Calculated properties

According to MACE-MPA-0 (machine-learned potential), the hafnium tantalum oxide HfTa3O8 (I4/mmm) has a volume of 10.6 Å^3/atom.

According to DFT-PBE, the Cd-Pr compound Cd3Pr (Fm-3m) (remark: not the ground state) has a density ρ of 7.959 g/cm^3, a mean nearest-neighbor separation of 3.188 Å, a unit-cell parameter a of 7.362 Å and an average distance d_avg from Cd to the 8 nearest atoms of 3.188 Å. Experiment gives it a = 7.201 Å (powder X-ray diffraction).

According to DFT-PBE, the (100) surface plane of zirconium titanium oxide ZrTiO4 (C2/m) (d_slab = 15.6 Å) has a calculated energy gap of 2.31 eV. Experimentally, bulk ZrTiO4 (alloy, Pbcn) has a band gap of 3.65 eV (diffuse reflectance at room temperature).

At the DFT-PBE level, the (010) surface of GeSi4C (Cm) (3.6 Å film) shows a calculated energy gap of 0.85 eV.

At the DFT-PBEsol level, the Y-Hf compound YHf (C2/m) shows a density ρ of 8.746 g/cm^3, a mean nearest-neighbor separation of 3.139 Å, a unit-cell parameter a of 11.90 Å, a cell length b of 3.313 Å, a c lattice constant of 5.853 Å and a β (conventional cell) of 118.4 degrees.

At the PBE+D3(BJ) level, the titanium aluminum iodide Ti5AlI2 (I4/mmm) shows a formation energy from the elements of -0.42 eV atom⁻¹.

At the DFT-PBE level, the (0001) surface of trigonal Te (P3121) (9.9 Å film) shows a work function φ of 4.48 eV. In the lab, Te (P3121) shows a work function of 4.73 eV (thermal work function).

According to PBE+D3, the (010) surface plane of GeSi2N4 (P21/m) (d_slab = 7.4 Å) (remark: doubtful: it includes the strain energy of another functional's geometry) has a surface energy per unit area of 2.62 J/m^2.

At the DFT-PBEsol level, the (001) surface plane of B1 PbTe (d_slab = 9.6 Å) shows a surface energy per unit area of 0.27 J/m^2.

According to DFT-PBE, the neutral point defect V_Ge (site 2 of 4) in SiGe (P1) (32-atom cell, Ge-rich growth conditions) has a defect formation enthalpy ΔHf of 2.57 eV.

At the DFT-r2SCAN level, the (001) surface plane of titanium molybdenum silicide TiMoSi4 (P2/c) (d_slab = 11.8 Å) shows a mean density of states in a window of roughly ±0.2 eV centred on EF of 0.429 states/eV per atom.

At the LDA+U level, an atomically thin sheet of brucite-type H2NiO2 (N = 2 layers) shows a maximum site-projected spin moment of 1.690 μ_B.

At the DFT-r2SCAN level, O substituting for C in Hf2InC MAX phase (P63/mmc) (1 in 8) shows a mean density of states in a window of roughly ±0.4 eV centred on EF of 0.266 states/eV per atom.

According to PBE+D3(BJ), an atomically thin sheet of Ti3ZrN4Cl4 (Cmm2) (N = 2 layers) (remark: doubtful) has a CBM depth below vacuum of 6.05 eV.

According to DFT-HSE06, the point defect Nb_Ti in hafnium titanium oxide HfTiO4 (I-4m2) (doped at 1 in 5, biaxially strained by -1.6% in the (001) plane) has a calculated maximum bandgap in the neighbourhood of the Fermi energy of 3.647 eV and a calculated energy gap between occupied and unoccupied states of 0.000 eV. Experimentally, HfTiO4 (orthorhombic, Pbcn) has an optical gap of 3.42 eV (nanostructure, nanocrystalline sputtered film, allowed indirect transition, optical transmission).

According to DFT-PBEsol, the (100) surface plane of YAP (AlYO3) (d_slab = 8.0 Å) has an ionization potential of 6.33 eV.

At the DFT-PBEsol level, the point defect B_Si in SnHf2SiO8 (I-4m2) (1 out of 4) shows a calculated maximum bandgap in the neighbourhood of the Fermi energy of 2.928 eV and a calculated energy gap between occupied and unoccupied states of 0.000 eV.

According to DFT-PBEsol, the (010) surface plane of NbTa5C3N3 (Amm2) (d_slab = 4.5 Å) has a surface energy per unit area of 3.71 J/m^2.

According to DFT-PBE, the (010) surface plane of scandium indium aluminum nitride Sc2In2AlN5 (Imm2) (d_slab = 6.8 Å) has a mean nearest-neighbor separation of 2.193 Å, a film thickness measured between the outermost atomic centers of 4.712 Å and a separation of the closest pair of atoms of 2.050 Å.

According to GFN1-xTB (tight binding), WMoS4 (Pmma) has a volume of 17.3 Å^3/atom.

At the DFT-r2SCAN level, the (010) surface plane of cobalt nickel boride CoNiB (Ima2) (d_slab = 4.9 Å) shows a mean density of states in a window of roughly ±0.2 eV centred on EF of 0.657 states/eV per atom, an electron spin polarization in an energy window around EF of -30.56 % and a maximum site-projected spin moment of 1.628 μ_B.

At the DFT-r2SCAN level, the (110) surface plane of tantalum vanadium carbide TaVC2 (P4/mmm) (d_slab = 4.4 Å) shows a calculated energy gap of 0.00 eV.

According to DFT-PBEsol, the (0001) surface plane of Ag-Mg compound AgMg3 (P63/mmc) (d_slab = 12.2 Å) has a work function φ of 3.95 eV.

At the DFT-PBE level, the (010) surface plane of tantalum niobium carbide TaNbC2 (C2/m) (d_slab = 4.7 Å) shows a work function φ of 4.08 eV.

According to GFN1-xTB (tight binding), InGa2Al2PAs4 (Cm) has a K0 of 62 GPa.

According to optB88-vdW, an atomically thin sheet of tantalum niobium sulfide TaNbS4 (P2/m) (1L) has a mean density of states in a window of roughly ±0.2 eV centred on EF of 0.515 states/eV per atom.

At the B3LYP+D3(BJ)-ATM level, the (11-20) surface of ScInN2 (P3m1) (8.9 Å film) shows a calculated Eg (direct) of 2.641 eV.

At the DFT-r2SCAN level, Ga3AlAs2Bi2 (Pm) shows a mean density of states in a window of roughly ±0.4 eV centred on EF of 0.087 states/eV per atom.

At the SevenNet-0 (machine-learned potential) level, the Li-Ag-Zn-Ga compound Li4Ag8ZnGa3 (Pm-3m) shows a K0 of 66 GPa.

At the DFT-PBE level, Al3Ga2NP4 (Cm) shows a harmonic average of the effective mass of holes over crystal directions of 0.315 m_e.

According to PBE+rVV10L, the tungsten molybdenum telluride WMoTe4 (P21/m) (remark: doubtful: it includes the strain energy of another functional's geometry) has a formation energy from the elements of -0.15 eV atom⁻¹.

According to optB88-vdW, the point defect Bi_Ge (site 1 of 2) in Ge3SiO8 (Cmmm) (1 out of 6) (remark: doubtful) has a M_tot per cell of 0.241 μ_B and a maximum site-projected spin moment of 0.049 μ_B.